Simulation summary

PdAu5 (C2/m); r²SCAN; ⟨dNN⟩ (Pd site, 12-fold coordination) 2.876 Å
Cu2ZnI4 (Fmm2); SCAN0; computed Eg 4.0 eV [experiment: Cu2ZnI4 (I-42m): band gap 3.1 eV (film, optical absorption)]
SnF4 (C2/c), at 2 GPa; mBJ (remark: doubtful); directional harmonic mean hole mass ⟨1/mh*⟩⁻¹ 4.707 mₑ
C6H8Al2O4 (P-1), at 4.5 GPa; rVV10; lattice parameter a 4.922 Å; length of lattice vector b 4.857 Å; cell parameter along the c axis 7.282 Å; theoretical density 1.949 g/cm^3; avg. NN distance rNN 1.156 Å; shortest Al–X distance (X in the first shell) 1.745 Å
CuS2C2O6H6 (P-1); r2SCAN+D3(BJ); V/N 11 Å^3/atom
Mg3BN3 (P4/mmm), +0.5% uniaxial strain along [001]; r²SCAN; V/N 11 Å^3/atom [experiment: unstrained Mg3BN3 (P63/mmc): volume 12.46 Å³/atom (diffraction)]
V4Cr (R-3m); AM05; electronic DOS in a window of about ±0.2 eV centered on the Fermi energy 1.399 states/eV per atom
Cr5W2 (I4/mmm), on the lattice of Nb5W2; GGA-PBEsol; electronic DOS in a window of about ±0.2 eV centered on the Fermi energy 1.042 states/eV per atom
V2SSe3 (Pmn2_1), +3% biaxial strain in the (001) plane; r2SCAN+rVV10; largest Se–ligand distance in the first coordination shell 2.596 Å; out-of-plane strain normal to (001) -3.249 %
V3Mn4Si (R-3m), +1% uniaxial strain along [1-100]; GGA-PBEsol; V/N 11 Å^3/atom
MgAu2SnS4 (I-42m); PET-OMAD-S (machine-learned potential) (remark: without LO-TO splitting); ω_max(Γ) 321 cm-1
CeCu2Sn2 (I4/mmm); MS1; spin polarisation of the electronic states near the Fermi level 20.85 %; maximum spin magnetic moment on a single atom 0.913 μB
Ta8Re (I4/mmm); r²SCAN (remark: without LO-TO splitting); ω_max(Γ) 168 cm-1
O1-NiO2, -1.6% uniaxial strain along [1-100]; r2SCAN+D3(BJ) (remark: doubtful: two programs disagree under rVV10); directional harmonic mean hole mass ⟨1/mh*⟩⁻¹ 3.350 mₑ
La2Pt3ZnSn4 (P-4m2), +3% biaxial strain in the (001) plane; GGA-PBEsol; V/N 23 Å^3/atom
gahnite (ZnAl2O4), +1.5% shear strain between [001] and [110]; GLLB-SC; electron effective mass 0.40 mₑ